Calculated properties

D022 VNi<sub>3</sub> by PET-OMATPES (a learned potential that was trained on r2SCAN), at its own relaxed structure and not DFT's → volume per atom 10.9 Å^3/atom [experimental value: volume = 11.31 Å³/atom (diffraction)]
orthorhombic Ba<sub>2</sub>InSbSe<sub>5</sub> (space group Cmc2<sub>1</sub>) by r2SCAN0 → computed minimum direct band gap 2.96 eV
alpha-Cr by r2SCANh → volume per atom 13.8 Å^3/atom [experimental value: volume = 11.99 Å³/atom (diffraction)]
cubic CeSn<sub>3</sub> (space group Pm-3m) by HSE06+D3 (remark: in its own antiferromagnetic order) → net magnetization 0.00 μB per atom
zincblende AlAs (space group F-43m) by PBE0 (remark: without LO-TO splitting) → ω<sub>max</sub>(Γ) 362 cm⁻¹ [experimental value: highest zone-centre phonon = 363 cm⁻¹ (zinc blende, Raman)]
Li2Pt3B (space group P4332) by r2SCAN+rVV10 → volume per atom 12.9 Å^3/atom [experimental value: volume = 12.84 Å³/atom (diffraction)]
cubic TaN by vdW-DF2 → volume per atom 11.5 Å^3/atom [experimental value: TaN (P6/mmm): volume = 11.28 Å³/atom (diffraction)]
tetragonal BaMn<sub>2</sub>As<sub>2</sub> (space group I4/mmm) by PBE+D3 → Mn spin moment 3.23 μB [experimental value: ordered moment = 3.88 μB (tetragonal ThCr2Si2-type, for Mn, 10 K, neutron powder diffraction)]